Calculated properties

GGA-PBE gives tetragonal ordered PbSe$_{0.5}$Te$_{0.5}$ [P4/mmm, no. 123] (+1.5% uniaxial strain along [110]) an average volume per atom of 33.3 Å3/atom.
PET-OMAD-S (machine-learned potential) gives rhombohedral Li$_2$MgSi$_2$O$_6$ [R$\bar{3}$, no. 148] (at 9 GPa) an average volume per atom of 8.2 Å3/atom.
PET-OMAD-S (machine-learned potential) predicts that tetragonal SrAgSF [P4/nmm, no. 129] (-2.4% uniaxial strain along [001]) has an average volume per atom of 18.0 Å3/atom.
GGA-PBE predicts that tetragonal SiSe$_2$ [I$\bar{4}$2d, no. 122] has an average volume per atom of 27.5 Å3/atom. Measurements on SiSe2 (Ibam) find a volume of 28.25 Å³/atom (diffraction).
revPBE gives L12 Ag$_3$Mg [Pm$\bar{3}$m, no. 221] an average volume per atom of 18.7 Å3/atom. In the lab, it shows a volume of 17.34 Å³/atom (diffraction).
PW91 gives cubic K$_4$SnTe$_4$ [P$\bar{4}$3m, no. 215] an average volume per atom of 42.8 Å3/atom.
PBE+D3(BJ) predicts that W4S7Se [P3m1] (at 0.5 GPa) has an average volume per atom of 17.5 Å3/atom.
MACE-MPA-0 (machine-learned potential) predicts that Ce4AuPdCu2 [Pmmm] (at 1 GPa) has an average volume per atom of 21.1 Å3/atom.
MACE-MPA-0 (machine-learned potential) predicts that orthorhombic CdZnSn$_2$Sb$_4$ [Aem2, no. 39] has an average volume per atom of 34.2 Å3/atom.
PW91 gives cubic TiGe [F$\bar{4}$3m, no. 216] an average volume per atom of 25.0 Å3/atom.
PET-OMAD-S (machine-learned potential) gives trigonal Nb$_6$WC$_2$N$_5$ [P3m1, no. 156] an average volume per atom of 10.8 Å3/atom.
GGA-PBEsol gives SrLa [R-3m] an average volume per atom of 41.1 Å3/atom.